{"formula": "Fe(OH)2Cl·H2O", "sg": "P1", "xc": "r²SCAN+rVV10", "formation energy from the elements [eV per atom]": -1.16}
{"formula": "KYCo2O6 (potassium yttrium cobalt oxide)", "sg": "P4/mmm, tetragonal", "xc": "r2SCAN meta-GGA", "formation energy from the elements [eV per atom]": -1.82}
{"formula": "TlAg4CuSe3", "sg": "C2/m", "xc": "r2SCAN meta-GGA", "formation energy from the elements [eV per atom]": -0.19}
{"formula": "silver indium telluride", "sg": "Fd-3m, cubic", "xc": "r2SCAN meta-GGA", "formation energy from the elements [eV per atom]": -0.26, "lab value": "AgInTe2 (I-42d): formation enthalpy = -115.1 kJ/mol (powder, 298 K, solid-state EMF at 420-489 K)"}
{"formula": "Zn3H2Cl4", "sg": "C2, monoclinic", "xc": "r2SCAN meta-GGA", "formation energy from the elements [eV per atom]": -0.88}
{"formula": "Ni7O8", "sg": "P4332", "xc": "r²SCAN+U", "formation energy from the elements [eV per atom]": -1.11}
{"formula": "BaTaNbO6 (barium tantalum niobium oxide)", "sg": "P-6c2, hexagonal", "xc": "r2SCAN meta-GGA", "formation energy from the elements [eV per atom]": -3.19}
{"formula": "Cu2PdCl4 (copper palladium chloride)", "sg": "C2, monoclinic", "xc": "HSEsol", "formation energy from the elements [eV per atom]": -0.61}